Computed values

When La2HfZrN2O4 (space group C2) is calculated with r2SCAN, the lowest optical-branch frequency at the BZ center (negative for an imaginary mode) is 88.58 cm⁻¹, the mean electronic dielectric constant ε_∞ is 5.907 and the static refractive index n(0) averaged over directions is 2.430.
When MoRu3Si2 (space group P4/mmm) is calculated with HSE06, the lowest optical-branch frequency at the BZ center (negative for an imaginary mode) is 43.61 cm⁻¹.
When EuB2 (space group I4/mmm) is calculated with PBEsol (remark: not the ground state), the V/N is 15.5 Å³/atom.
When La2CuAl3 (space group Cm) is calculated with MACE-MPA-0 (machine-learned potential), the V/N is 22.8 Å³/atom.
When Cd3HgMn2Te6 (space group P3m1) (on the lattice of Cd3HgZn2Te6) is calculated with HSE06, the calculated VBM–CBM gap is 1.20 eV.
When Mg2SiO4 (space group P-3m1) is calculated with v2-sregTM, the calculated VBM–CBM gap is 5.00 eV. In the lab, Mg2SiO4 (forsterite, Pnma) shows a band gap of 8.4 eV (single crystal).
When Sn2Zn3Te5 (space group I-4m2) is calculated with MACE-MPA-0 (machine-learned potential) (remark: without LO-TO splitting), the ω_max(Γ) is 162 cm⁻¹.
We ran r2SCAN on MgSe2 (space group R-3m) (biaxial ε_∥ = +1.2%, (0001) plane) (remark: without LO-TO splitting) and found that its ω_max(Γ) is 284 cm⁻¹.
When hexagonal Co3N is calculated with HISS (remark: doubtful: the cell isn't fully relaxed), the near-Fermi-level density of states (DOS, window half-width ≈ 0.2 eV) is 0.263 states/eV per atom, the spin polarization near E_F is -35.04 % and the highest spin moment of any atom is 2.180 μB.
We ran MACE-MPA-0 (machine-learned potential) on WTaNbRu3 (space group P4mm) and found that its K_0 is 205 GPa.
When chalcopyrite CdGeAs2 (ε = +3% along [110], all other strain components zero) is calculated with B1WC (remark: doubtful), the calculated smallest valence-to-conduction band gap at the same k-point is 0.447 eV. As measured, unstrained CdGeAs2 (I-42d) has a band gap of 0.57 eV.
When ordered GeS1.5Se0.5 (space group Pm) is calculated with rVV10 (remark: without LO-TO splitting), the ω_max(Γ) is 343 cm⁻¹.
We ran LDA (VWN) on SrMgAu2Ga2 (space group P-3m1) and found that its near-Fermi-level density of states (DOS, window half-width ≈ 0.2 eV) is 0.359 states/eV per atom.
When R-Nb2O5 (space group C2/m) ([010], [001] shear strain component = +1.8%) is calculated with r2SCAN, the static k value is 21.7. Experimentally, unstrained Nb2O5 (amorphous) has a static permittivity of 40.
We ran r2SCAN on ordered In0.375Ga0.625N (space group P3m1) and found that its formation energy per atom is -0.37 eV atom⁻¹.
When roquesite (CuInS2) (biaxial ε_∥ = +3%, (001) plane) is calculated with N12-SX, the calculated VBM–CBM gap is 1.24 eV. In experiments on unstrained CuInS2 (I-42d), the band gap is 1.53 eV (bulk).